| Formula | Space group | Case | Functional | Remark | Result | experimental value |
|---|---|---|---|---|---|---|
| alpha-quartz SiO₂ | P3₂21 | at 8 GPa | GGA-PBE | doubtful | hole effective mass (harmonic mean over directions) 4.427 m₀ | - |
| tungsten molybdenum telluride (WMoTe₄) | - | two-dimensional structure, in-plane ε_xx = ε_yy = -1.2% | Stillinger-Weber (force field) | - | strain energy 3.571 meV per atom; avg. in-plane σ_2D (tension > 0) -1.324 N/m | - |
| indium gallium telluride (InGaTe₂) | P6̄m2 | - | HSE06@PBE | - | calculated E_gap 0.59 eV | - |
| rock-salt MgS | - | - | GGA-PBE | - | cell volume per atom 18.2 Å³/atom | volume = 17.61 Å³/atom (diffraction) |
| SrCdAlSi2 | P3m1 | - | PBE+D3(BJ) | doubtful: it includes the strain energy of another functional's geometry | ΔE_f -0.12 eV/atom | - |
| WNb₃Se₂Te₆ | P3m1 | - | rVV10 | - | ΔE_f -0.35 eV/atom | - |
| α-PtO2 | P-3m1 | +3.6% biaxial strain in the (0001) plane | PET-MAD-S 1.6+D3(BJ) (machine-learned potential) | - | lowest Γ-point phonon frequency excluding acoustic modes (imaginary reported as negative) 483.4 cm^-1 | - |
| alpha-LiBO₂ | - | -0.5% (001) biaxial strain | r²SCAN | - | longest Li–X distance (X = first-shell neighbor) 1.969 Å | - |